Computed values

formula, symmetry, system, theory, atomic volume [Å³ per atom], experiment
B1 KF, -, under an applied pressure of 6 GPa, DFT-PBEsol, 16, KF (Fm-3m) at ambient pressure: volume 19.11 Å³/atom (diffraction)
ε-ZrH₂, -, -, DFT-r2SCAN, 9, volume 9.09 Å³/atom (diffraction)
wurtzite CdS, -, under an applied pressure of 3 GPa, DFT-PBEsol, 24, CdS (P63mc) at ambient pressure: volume 25.12 Å³/atom (diffraction)
zincblende SiGe, -, (001) in-plane biaxial strain of -1.6%, DFT-PBE, 22, -
B1 TiC, -, (001) in-plane biaxial strain of -0.8%, GFN1-xTB (tight binding), 10, unstrained TiC (Fm-3m): volume 10.13 Å³/atom (diffraction)
CsAu, Pm-3m, -1.2% uniaxial strain along [001], PBE+D3(BJ), 38, unstrained CsAu (Pm-3m): volume 38.71 Å³/atom (diffraction)
GeC, R3̄m, uniaxial strain ∥ [11̄00]: +2%, PET-MAD-S 1.6 (machine-learned potential), 12, -
Li₂IrGa, F4̄3m, -, DFT-PBEsol, 13, Li2IrGa (Fm-3m): volume 13.77 Å³/atom (diffraction)
Ca₃Bi₂, P3̄m1, -, DFT-PBEsol, 34, -
fcc Li, -, -, DFT-r2SCAN, 20, volume 21.35 Å³/atom (diffraction)
Ru3Ag, P4/mmm, -, MACE-MPA-0 (machine-learned potential), 15, -
CdIn₂S₄, Fd3̄m, -, MS2, 23, volume 22.48 Å³/atom (diffraction)
LaPd₂Ge₂, I4/mmm, -, SCAN, 19, -
cubic Li₂S, -, -, DFT (LDA), 15, volume 15.62 Å³/atom (diffraction)
D022 VAl₃, -, -, PW91, 15, -
C15 HfNi₂, -, -, DFT-PBE, 14, volume 13.72 Å³/atom (diffraction)
In3GaSb4, P-43m, -, DFT-PBEsol, 33, -
Ti2AlN, P63/mmc, -, PET-OMAD-S (machine-learned potential), 13, -
hexagonal diamond Si, P63/mmc, -, DFT-PBEsol, 20, "Si (Fd-3m): volume 20.02 Å³/atom (300 K, diffraction)"
c-BP, -, -, DFT-r2SCAN, 12, volume 11.77 Å³/atom (diffraction)
TaIr2Al, P4/mmm, -, AM05, 14, -
Na₄I₃Br, Pm3̄m, -, TPSS, 33, -
GaBSb₂, P4̄m2, -, DFT-PBE, 24, -
WC-type NbN, -, uniaxial strain ∥ [112̄0]: +1%, DFT-PBEsol, 11, unstrained NbN (P-6m2): volume 10.44 Å³/atom (diffraction)
sphalerite ZnTe, -, -, PET-OMat-S (machine-learned potential), 30, volume 28.22 Å³/atom (diffraction)
TaZrC₂, P4̄m2, -, DFT-r2SCAN, 15, -
TiNiSi, F4̄3m, -, DFT-PBE, 14, TiNiSi (Pnma): volume 13.19 Å³/atom (diffraction)
wurtzite ZnO, P63mc, +2% biaxial strain in the (0001) plane, DFT-PBE, 13, "unstrained ZnO (P63mc): volume 11.90 Å³/atom (298 K, diffraction)"
LaIn₃, Pm3̄m, -, vdW-DF-C09, 26, -
CdCS3, R-3c, -, DFT-PBE, 21, -
delafossite AgInO₂, -, -, PET-OMat-S+D3(BJ) (machine-learned potential), 15, volume 14.63 Å³/atom (diffraction)
InAl₂P₂As, P3m1, -, GFN1-xTB (tight binding), 23, -